* cubic Ba2BiTaO6, [001] axis strained uniaxially by +2%: r²SCAN calculated band gap 2.98 eV; vs expt.: Ba2BiTaO6 (R-3): band gap = 3.2 eV (film, 40 nm, optical absorption)
* Sn3ZnS2Se2 (I4/mmm, #139): PET-MAD-S 1.6 (machine-learned potential) lowest optical phonon at the zone centre (negative if imaginary) -86.20 cm⁻¹
* NbO2, sheet: GGA-PBE density of states within about 0.2 eV of the Fermi level 0.774 states/eV per atom
* Hg3SO6 (P3121, #152), under biaxial strain of -1.2% in the (0001) plane: HSE06@PBE calculated band gap 2.16 eV
* Sn3SiO8 (P2, #3), at the lattice parameters of Sn3GeO8: GGA-PBEsol calculated smallest direct gap 1.186 eV
* Ta2Cr2CN3 (C2/m, #12): MACE-MPA-0 (machine-learned potential) volume 9.5 Å³/atom
* ReMn2Cu3Al6 (C2/m, #12), [001] axis strained uniaxially by +3%: GGA-PBE net moment 0.45 μB/atom
* trigonal Te (P3121), +2% biaxial strain in the (0001) plane: PBE+D3(BJ) (remark: without LO-TO splitting) top optical phonon 128 cm-1; vs expt.: unstrained Te (crystalline tellurium, P3121): highest zone-centre phonon = 142 cm⁻¹ (Raman scattering)
* InAlN2 (P3m1, #156): GW (G0W0 from PBE) calculated smallest direct gap 1.532 eV; vs expt.: Al0.5In0.5N (alloy, wurtzite, P63mc): optical gap = 2.56 eV (film, sputtered on sapphire, degenerate n-type 10^20-10^21 cm-3, Burstein-Moss shifted)
* WMoN2 (P3m1, #156), under biaxial strain of -3% in the (0001) plane: PET-OMat-S (machine-learned potential) volume 9.8 Å³/atom
* MgZn3O4 (Pc): r²SCAN density 4.981 g/cm³, mean distance to the nearest neighbour 1.967 Å, lattice constant a 6.120 Å, lattice constant b 5.622 Å, lattice constant c 6.134 Å, β of the conventional cell 116.0 °
* Ca2TiZrO6 (P4/mmm): HSE calculated smallest direct gap 4.047 eV
* WN (tungsten mononitride) (P63/mmc, #194): PET-OMat-S (machine-learned potential) shear modulus (Hill average) 205.5 GPa, Young's modulus (Hill average) 519.4 GPa, elastic constant C11 636.7 GPa, elastic constant C12 261.7 GPa, elastic constant C13 201.7 GPa, elastic constant C33 693.0 GPa; vs expt.: WN (phase not stated): Young's modulus = 390 GPa (single crystal)
* Cs2O (R-3m), +4.5% shear strain between [0001] and [1-100]: GLLB-SC mean electron mass 0.52 m_e
* In2GaAlO6 (Cm, #8), under biaxial strain of +2% in the (001) plane: GGA-PBE calculated smallest direct gap 1.431 eV
* Ta2NbSi6 (C222, #21), under biaxial strain of +1.5% in the (001) plane: TPSS density of states within about 0.2 eV of the Fermi level 0.345 states/eV per atom
* MgNi2O3 (P-3m1), -1% biaxial strain in the (0001) plane: GGA-PBEsol largest spin moment on one atom 1.560 μB, energy relative to the unstrained cell 1.825 meV/atom, mean in-plane stress, positive in tension -3.320 GPa
* AuBr (gold(I) bromide), 2D form, uniaxially strained in-plane by +3%, normal to a shortest lattice vector: HSEsol calculated band gap 3.02 eV
* LuCu6Al6 (Immm, #71), under biaxial strain of +0.8% in the (001) plane: GGA-PBE volume 14.8 Å³/atom
* In2BSb3 (P-3m1): r²SCAN density of states within about 0.2 eV of the Fermi level 0.413 states/eV per atom
* MoB4 (Immm): GGA-PBEsol density 5.517 g/cm³, mean distance to the nearest neighbour 1.859 Å, lattice constant a 2.941 Å, lattice constant b 4.949 Å, lattice constant c 5.757 Å, mean distance from the Mo site to its 12 nearest neighbours 2.270 Å; vs expt.: MoB4 (hexagonal): density = 6.18 g/cm³ (theoretical density)
* MgAl (R-3m, #166): PET-OMat-S (machine-learned potential) volume 19.4 Å³/atom
* Hf2ZrTiS8 (P2/m): GGA-PBE (remark: doubtful: it includes the strain energy of another functional's geometry) energy of formation -1.56 eV/atom
* PtPdSi2 (Cc, #9): r²SCAN density of states within about 0.4 eV of the Fermi level 0.235 states/eV per atom
* zinc-blende germanium carbide (F-43m, #216): WC mean electron mass 0.32 m_e
* Co2PtSi6 (P-3m1, #164): GGA-PBE density of states within about 0.2 eV of the Fermi level 0.255 states/eV per atom
* 4H-zinc sulfide (P63mc, #186), initial symmetry P63mc, configuration 1: PET-OMAD-S (machine-learned potential) energy of formation -0.83 eV/atom; vs expt.: ZnS (phase not stated): formation enthalpy = -1.068 eV/atom (298 K)
* MnAg (R-3m): r²SCAN (remark: not the ground state) net moment 2.03 μB/atom
* Ge3Si3N8 (R3, #146): vdW-DF2 (remark: doubtful: it includes the strain energy of another functional's geometry) energy of formation -0.44 eV/atom
* TiVO4 (Cmmm): GGA-PBE volume 10.4 Å³/atom
* HfOs (Pm-3m): r²SCAN (remark: without LO-TO splitting) top optical phonon 154 cm-1
* rock-salt yttrium monoselenide (Fm-3m, #225): GGA-PBEsol volume 23.0 Å³/atom; vs expt.: volume = 23.19 Å³/atom (diffraction)